Task: estimate the r²SCAN result for Bi replacing W (Bi_W) in scheelite-type BaWO4 (on 1 of 4 sublattice sites).
Answer: unit cell dimension a 5.712 angstrom, c-axis length 12.54 angstrom, average distance from the dopant site to its 4 nearest neighbors 2.002 angstrom and relative change in volume per atom 1.260 %

Task: estimate the GGA-PBEsol result for the (11-20) surface of Zn3S2Se (P3m1) (3.9 Å film).
Answer: surface formation energy 0.38 J/m^2

Task: estimate the HSE12s result for a (111)-oriented film of palladium zinc boride Pd6Zn2B (around 9 Å in thickness, indices relative to the ordered structure's axes, outermost Pd exchanged for Pt) (remark: doubtful).
Answer: E_vac − E_F 5.42 eV

Q: What does GGA-PBEsol give for the tetragonal Au-Ag-In compound AuAgIn4 (101) surface (P4/mmm, tetragonal) (3.8-Å-thick slab)?
A: The surface formation energy is 0.60 J/m^2.

Task: estimate the HSE06+D3(BJ) result for a neutral Zn-site vacancy (V_Zn) in monoclinic lithium zinc chloride LiZnCl3 (C2/m, monoclinic) (30 atoms/cell).
Answer: calculated maximum gap around the Fermi energy 3.433 eV, calculated highest occupied to lowest unoccupied eigenvalue gap 2.186 eV, total magnetic moment per cell 2 μ_B and maximum local spin moment 0.864 μ_B

Task: estimate the r2SCAN+D3(BJ) result for the tetragonal barium iridium tin germanide BaIrSnGe (100) surface (P4/nmm, tetragonal) (10.5-Å-thick slab).
Answer: surface formation energy 0.87 J/m^2

Task: estimate the HSEsol+SOC result for the tetragonal hafnium titanium silicide HfTiSi (100) surface (P4/nmm, tetragonal) (11.2-Å-thick slab).
Answer: density of states within about 0.2 eV of the Fermi energy 0.791 states/eV per atom

Q: What does r²SCAN give for the (110) surface of Rh2NiGe (Fm-3m) (6.2 Å film)?
A: The net magnetic moment μ is 0.42 μ_B/atom.

Task: estimate the GGA-PBEsol result for monoclinic NaSnF2Cl (P21/m, monoclinic) (remark: without LO-TO splitting).
Answer: highest Γ-point phonon frequency 421 1/cm

Q: What does GGA-PBEsol give for Sc replacing Hf (Sc_Hf) in vacancy-ordered double perovskite Rb2HfCl6 (on 1 of 4 sublattice sites) (remark: doubtful)?
A: The total magnetic moment per cell is 0.499 μ_B and the maximum local spin moment is 0.050 μ_B.

Q: What does rev-vdW-DF2 give for Al substituting for Si (next to 2 Hf, 2 Mo and 2 Pt) in HfMoPt4Si6 (Pm) (1 in 12)?
A: The density of states within about 0.4 eV of the Fermi energy is 0.314 states/eV per atom.

Q: What does r²SCAN give for the monoclinic calcium yttrium zirconium nitride Ca3YZr2N6 (010) surface (C2/m, monoclinic) (10.0-Å-thick slab)?
A: The density of states within about 0.2 eV of the Fermi energy is 0.621 states/eV per atom.

Q: What does r²SCAN give for the orthorhombic RbInPo (001) surface (Cmcm, orthorhombic) (13.8-Å-thick slab)?
A: The average distance from each atom to its closest neighbor is 3.291 angstrom, the film thickness measured between the outermost atomic centers is 11.48 angstrom and the minimum atomic pair distance r_min is 3.039 angstrom.

Q: What does DD-RSH-CAM give for a neutral Te-site vacancy (V_Te) (site 1 of 4) in trigonal ordered Mg0.25Zn0.75S0.5Te0.5 (P3m1, trigonal) (48 atoms/cell)?
A: The calculated maximum gap around the Fermi energy is 1.274 eV and the calculated highest occupied to lowest unoccupied eigenvalue gap is 1.274 eV.

Q: What does MS1 give for Sn replacing Si (Sn_Si) in orthorhombic nickel silicide NiSi (Pmmn, orthorhombic) (on 1 of 16 sublattice sites) (remark: doubtful: it includes the strain energy of another functional's geometry)?
A: The substitution energy E_sub is 1.50 eV.

Task: estimate the LAK result for Co8Fe4Si3Ge (Pm-3m).
Answer: net magnetic moment μ 1.50 μ_B/atom

Q: What does GGA-PBEsol give for a neutral Te-site vacancy (V_Te) (site 1 of 3) in monoclinic ordered ZnSe0.5Te0.5 (Cm, monoclinic) (36 atoms/cell)?
A: The mean outward displacement of first-shell atoms from the defect site is -0.349 angstrom and the max. displacement of host atoms is 0.736 angstrom.

Task: estimate the DFT-LDA result for monoclinic Te (C2, monoclinic).
Answer: V/N 32.1 A^3/atom
Experimentally, Te (P3121) has a volume of 34.00 Å³/atom (diffraction).

Q: What does r²SCAN give for tetragonal sodium lithium manganese bromide NaLiMnBr4 (I-4, tetragonal) (remark: doubtful: two programs disagree under PBEsol)?
A: The unit cell dimension a is 6.543 angstrom and the c-axis length is 10.57 angstrom.

Q: What does GGA-PBEsol give for the trigonal lithium lead fluoride Li2PbF6 (11-20) surface (P-31m, trigonal) (5.0-Å-thick slab)?
A: The calculated VBM–CBM gap is 2.77 eV.

Q: What does r²SCAN give for monoclinic Sn3SiSeO7 (C2, monoclinic)?
A: The calculated density is 5.714 g/cc, the average distance from each atom to its closest neighbor is 1.937 angstrom, the unit cell dimension a is 5.906 angstrom, the b is 9.481 angstrom, the c-axis length is 6.047 angstrom and the cell angle beta (conventional cell) is 99.11 °.

Q: What does rVV10 give for a nanosheet of rhombohedral tin sulfide SnS2 (R-3m, rhombohedral) (3-layer slab)?
A: The electron affinity (EA) is 5.56 eV.
As measured, SnS2 (P-3m1) has an electron affinity of 4.16 eV (single crystal, 300 K, slight surface contamination, possible band bending, XPS and IPES).

Task: estimate the TM result for Ca replacing Au (Ca_Au) in tetragonal Nb-Au compound Nb3Au2 (I4/mmm, tetragonal) (on 1 of 10 sublattice sites) (remark: doubtful: it includes the strain energy of another functional's geometry).
Answer: substitution energy E_sub 1.45 eV

Q: What does r²SCAN give for Ti3Fe2Cu (P4/mmm)?
A: The V/N is 13.2 A^3/atom.

Q: What does MS-PBEl give for Cu substituting for Ge in ZrGeO4 (I41/a) (1 in 4)?
A: The total magnetic moment per cell is 1 μ_B and the maximum local spin moment is 0.381 μ_B.

Q: What does r2SCAN+rVV10 give for hexagonal Ta-Ni-Ga compound TaNiGa (P-62m, hexagonal)?
A: The formation enthalpy is -0.37 eV per atom.

Task: estimate the BEEF-vdW result for the (010) surface of HfCo6Zn5 (Cmmm) (18.2 Å film).
Answer: calculated VBM–CBM gap 0.00 eV

Q: What does DFT-LDA give for the tetragonal Au-Sn compound AuSn4 (110) surface (I41/a, tetragonal) (8.8-Å-thick slab)?
A: The surface formation energy is 0.62 J/m^2.

Q: What does GGA-PBEsol give for Ba4IrRh3Sb4F4 (I-42m)?
A: The formation enthalpy is -1.87 eV per atom.

Task: estimate the r2SCAN+rVV10 result for monoclinic ordered In0.5Ga0.375Al0.125Sb (Cm, monoclinic).
Answer: calculated highest occupied to lowest unoccupied eigenvalue gap 0.000 eV

Task: estimate the r²SCAN result for a neutral Fr-site vacancy (V_Fr) in cubic francium lithium indium chloride Fr2LiInCl6 (Fm-3m, cubic) (relative to the pure elements, supercell of 30 atoms).
Answer: defect formation enthalpy ΔH_f 6.15 eV

Q: What does HSE give for tetragonal CuAgB2S4 (I-4, tetragonal) (remark: doubtful: it includes the strain energy of another functional's geometry)?
A: The energy relative to the composition-weighted average of CuBS2 and AgBS2 in their I-42d forms is 27.05 meV per atom.